DFT results

compound; symmetry; system; method; result; experimental value
AlInN3Sc; #156; -0.75% [1-100] uniaxial strain; HSE06; calculated smallest direct gap 3.452 eV; -
cadmium selenogallate (CdGa2Se4); #111; at the lattice parameters of ZnGa2Se4; evGW0@r2SCAN; calculated smallest direct gap 2.521 eV; unstrained CdGa2Se4 (I-4): smallest direct gap 2.5 eV (photoconductivity)
ordered Ga0.5Al0.5As0.5P0.25Sb0.25; #3; -; optPBE-vdW; calculated smallest direct gap 0.411 eV; -
BiCuSeO; P4/nmm; at 3 GPa; HSE06; calculated smallest direct gap 1.594 eV; -
ordered Ga0.2In0.8P0.4As0.6; #44; -; HSE06; calculated smallest direct gap 0.816 eV; -
Pt2S3Se3Ti; #8; biaxial ε_∥ = -0.75%, (001) plane; LDA; calculated smallest direct gap 0.440 eV; -
AsCaCs; #129; -; HSE06; calculated smallest direct gap 2.389 eV; -
Al2NP; #26; under an applied pressure of 8 GPa; HSE06; calculated smallest direct gap 1.658 eV; -
2H-tungsten(IV) sulfide; #194; -; HSE06; calculated smallest direct gap 2.243 eV; smallest direct gap 1.97 eV (spectroscopic ellipsometry)
GeSi3Sn2; #119; (001) plane strained biaxially by +3%, remaining dimensions unchanged; TASK; calculated smallest direct gap 0.577 eV; -
alpha-elemental boron; #166; biaxial ε_∥ = +2.4%, (0001) plane; LDA; calculated smallest direct gap 2.182 eV; B (amorphous): smallest direct gap 2.08 eV (298 K, onset of direct absorption, tentative assignment, 0.37 um film, optical absorption)
AgBC4N4; P-43m; +2.25% uniaxial strain along [111], other dimensions held; HSE06; calculated smallest direct gap 6.140 eV; -
ordered K0.5Na0.5TlI2; #10; +3% [100] uniaxial strain; LDA; calculated smallest direct gap 2.516 eV; -
Mg2O4Zr; #55; at the lattice parameters of Mg2TiO4; HSE06; calculated smallest direct gap 5.364 eV; -
CeIN; #129; -; optB88-vdW; calculated smallest direct gap 0.728 eV; -
CsMgSb; #129; -; evGW0@r2SCAN; calculated smallest direct gap 1.813 eV; -
TlHPbF6; P1; -; HSE06; calculated smallest direct gap 2.869 eV; -
tetragonal perovskite barium lead oxide; -; biaxial ε_∥ = +1%, (100) plane; HSE06; calculated smallest direct gap 0.378 eV; -
AuBr6Cs; #148; -; DD-PBE0; calculated smallest direct gap 1.657 eV; -
Cd5SnS4Se2; P-3m1; on the lattice of Pb5SnS4Se2; HSE06; calculated smallest direct gap 0.863 eV; -
Al3As7Ga2Y2; #160; -; r2SCANh; calculated smallest direct gap 1.704 eV; -
O8PbSiSn2; #35; -; PBEsol; calculated smallest direct gap 0.341 eV; -
Ga2S2Te; #9; +3% axial strain along [100] at fixed cross-section; HSE06; "calculated smallest direct gap 2.648 eV; energy relative to the unstrained cell 3.430 meV/atom; uniaxial stress, positive in tension 1.323 GPa"; -
BiSO3F; P21/m; -; r2SCANh; calculated smallest direct gap 4.500 eV; -